Simulation summary

Calculations on AlB2P2As [I-4m2, No. 119] (+1.5% biaxial strain in the (100) plane) with PET-OMat-S (machine-learned potential) yield a mean phonon thermal conductivity κph at a temperature of 300 K of 105.3 W/(m·K), a phonon thermal conductivity perpendicular to the c-axis at 300 K of 125.7 W/(m·K) and a lattice thermal conductivity (κxx + κyy + κzz)/3 at 300 K with one isotope per element of 107.2 W/(m·K).
Calculations on Lu10CuAu [I4/mmm, No. 139] (-1.2% uniaxial strain along [001]) with SOGGA yield an average DOS within approximately ±0.4 eV of the Fermi level of 1.252 states/eV per atom, an E(ε) − E(0) of 0.803 meV per atom and a uniaxial stress (+ tensile, − compressive) of -0.635 GPa.
With PBEsol+SOC, we obtain for ZrCo3B [Pm-3m, No. 221] (on the lattice of ZrRh3B) a net spin moment of 0.00 μB per atom.
With TASK, we obtain for Ca4SnN4 [P-1, No. 2] (remark: doubtful) a hole effective mass (harmonic mean over directions) of 1.488 m₀.
Experiment gives unstrained WP2 (Cmc21) a volume of 14.64 Å³/atom (diffraction). With MS-B86bl, we obtain for WP2 [Cmc21] (-1% biaxial strain in the (001) plane) a mean atomic volume of 14.4 Å3/atom.
With rVV10, we obtain for C [R-3m, No. 166] (+3.6% uniaxial strain along [0001]) an E(ε) − E(0) of 0.990 meV per atom and a uniaxial stress (+ tensile, − compressive) of 1.398 GPa.
Calculations on RbLi2As [Fm-3m, No. 225] with HSE06 yield a ΔEf of -0.43 eV/atom.
With BLYP, we obtain for BaSrCdB2O6 [Cm, No. 8] (remark: doubtful) a hole effective mass (harmonic mean over directions) of 1.496 m₀.
With r2SCAN, we obtain for YSc3O8 [Cm, No. 8] (+1.6% biaxial strain in the (010) plane) a minimum optical phonon frequency ω_min at the Γ point (imaginary modes negative) of 146.4 cm-1, an ε∞ (isotropic average) of 4.333 and a directionally averaged long-wavelength refractive index of 2.082.
With PBEsol+DMFT, we obtain for W2Ti2S7Se [P3m1, No. 156] a maximum dynamically screened moment of a d shell in the paramagnetic state of 0.104 μ_B, a max. d-shell μ_inst of 1.494 μ_B and a mass enhancement factor of 1.076.
With vdW-DF3-opt2, we obtain for Sc6NiRu2Ir3 [C2/m] (remark: doubtful: it includes the strain energy of another functional's geometry) an excess enthalpy over a mechanical mixture of P4/mmm Sc2RuIr and P4/mmm Sc2NiIr of -18.40 meV per atom.
Calculations on Ti2TaSi2 [P4/mbm, No. 127] with SevenNet-0 (machine-learned potential) yield a mean atomic volume of 15.4 Å3/atom.
Calculations on AgBS2 [C2/c, No. 15] (-3% biaxial strain in the (001) plane, other dimensions held) with HSE06+D3 (remark: without LO-TO splitting) yield a highest phonon wavenumber at q = 0 (without LO–TO splitting) of 866 cm-1.
With vdW-DF2, we obtain for LuMgNO [P4/mmm] a hole effective mass (harmonic mean over directions) of 0.268 m₀.
Calculations on MoAu [Pmmn] (on the lattice of TaAu) with LDA yield an average DOS within approximately ±0.2 eV of the Fermi level of 0.819 states/eV per atom.
With PBEsol, we obtain for Mg3AuAg2 [P4/mmm] a computed energy gap of 0.00 eV.
Calculations on Ti4AuAsO2 [P-6m2] with PBEsol yield an elastic constant C33 of 312.3 GPa, an elastic constant C44 of 108.1 GPa, a Hill-averaged Poisson ratio of 0.292, a vL (polycrystal) of 6.126 km s⁻¹, a polycrystalline shear wave velocity of 3.318 km s⁻¹ and a Debye characteristic temperature from elastic data of 469.7 K.
Calculations on ordered Sr0.5Ca0.5Au [Fm-3m, No. 225] with PET-MAD-S 1.6 (machine-learned potential) yield a compression modulus of 47 GPa.
With r2SCAN, we obtain for KRb3Sr4Bi4 [I4mm, No. 107] (remark: doubtful) a hole effective mass (harmonic mean over directions) of 0.961 m₀.
In experiments on unstrained Ni2B (I4/mcm), the band gap is 0 eV (metallic, no gap). With HSE06, we obtain for Ni2B [I4/mcm, No. 140] (+2% biaxial strain in the (001) plane) a computed energy gap of 0.00 eV.
With PET-OMAD-S (machine-learned potential), we obtain for Cd6SnO8 [Fm-3m, No. 225] a mean atomic volume of 13.7 Å3/atom.
Calculations on GaIBr [C2/m, No. 12] with TM (remark: doubtful: it includes the strain energy of another functional's geometry) yield a ΔEf of -0.75 eV/atom.
Calculations on ZrNbMoIr [F-43m, No. 216] with MACE-MPA-0 (machine-learned potential) yield a ΔEf of -0.41 eV/atom.
With HSE06, we obtain for Sc2InAl2N5 [I4mm] a mean atomic volume of 10.5 Å3/atom.
With PET-OMat-S (machine-learned potential), we obtain for Ta2Nb [P4/nmm, No. 129] a compression modulus of 181 GPa.
With mBJ, we obtain for Ba2LaTaO6 [R-3, No. 148] (+2.4% uniaxial strain along [1-100]) (remark: doubtful: the cells may differ in a second way, such as a distortion that only some of them made, so their differences needn't come from the stated change) a computed energy gap of 4.80 eV.
With PBEsol, we obtain for BaTiNiAs2 [I-4m2] (remark: without LO-TO splitting) a highest phonon wavenumber at q = 0 (without LO–TO splitting) of 317 cm-1.
Calculations on ScNi4Pb [Cmmm] with PBEsol yield a Debye characteristic temperature from elastic data of 340.0 K.
Calculations on MgCa3O4 [P-43m] (on the lattice of MgCd3O4) with HISS yield a computed minimum vertical band gap of 5.489 eV.
Calculations on MgAs2O6 [C2/m, No. 12] with PBEsol (remark: doubtful: two programs disagree under PBEsol) yield an εs of 19.4.
Calculations on K2NaTlI4 [P2/m, No. 10] with rVV10 yield a mean atomic volume of 41.1 Å3/atom.
With optB86b-vdW+U+SOC, we obtain for Ba2PdPtGe6 [Amm2] an average DOS within approximately ±0.2 eV of the Fermi level of 0.341 states/eV per atom.